Computed values

GeSi₂N₄ in R3m was studied in CHGNet 0.3.0 (machine-learned potential), where its atomic volume equals 9 Å³/atom. Within PBE, ordered Ge₀.₂Si₀.₈ in R3̄m is found to have an atomic volume of 21 Å³/atom. Within PET-OMAD-S (machine-learned potential), YSc₂InN₄ in Cm (+0.5% uniaxial strain along [100]) is found to have an atomic volume of 12 Å³/atom. Within PBEsol, ZnAl in Fd-3m (remark: doubtful) is found to have an atomic volume of 16 Å³/atom. As measured, unstrained AlPO4 (P3121) has a volume of 12.89 Å³/atom (diffraction). Within PBEsol, berlinite (AlPO₄) (-1.5% uniaxial strain along [11-20]) is found to have an atomic volume of 13 Å³/atom. Sn2AsBr in Amm2 (at 1.5 GPa) was studied in rVV10, where its atomic volume equals 28 Å³/atom. Within SevenNet-0 (machine-learned potential), AgIn in P6̄m2 (+1% uniaxial strain along [11-20]) is found to have an atomic volume of 22 Å³/atom. Gd₃Rh₃Zn₈ in Immm was studied in PBE+U, where its atomic volume equals 18 Å³/atom. Within PBE, HfTiN2 in R3m is found to have an atomic volume of 14 Å³/atom. InGa₃Se₃S in P3m1 (-1% biaxial strain in the (0001) plane) was studied in rev-vdW-DF2, where its atomic volume equals 25 Å³/atom. In experiments on LiFePO4 (Pnma), the volume is 10.41 Å³/atom (diffraction). LiFePO4 in I-4 (spins alternating (101) planes) was studied in PBE, where its atomic volume equals 12 Å³/atom. Within SevenNet-l3i5 (machine-learned potential), TaSiC₂ in P3m1 (-3.6% uniaxial strain along [0001]) is found to have an atomic volume of 12 Å³/atom. SrCo₂Nb₂O₉ in Cmc2₁ was studied in PBE+U, where its atomic volume equals 13 Å³/atom. Within MACE-MPA-0 (machine-learned potential), MgCd₂ZnO₄ in Pmmm is found to have an atomic volume of 12 Å³/atom. Within PBE, In₂Ga₃Al₃N₈ in Cm (+1% uniaxial strain along [001]) is found to have an atomic volume of 12 Å³/atom. Within PBE, YScPb in I4/mmm (-1.5% biaxial strain in the (001) plane) is found to have an atomic volume of 27 Å³/atom.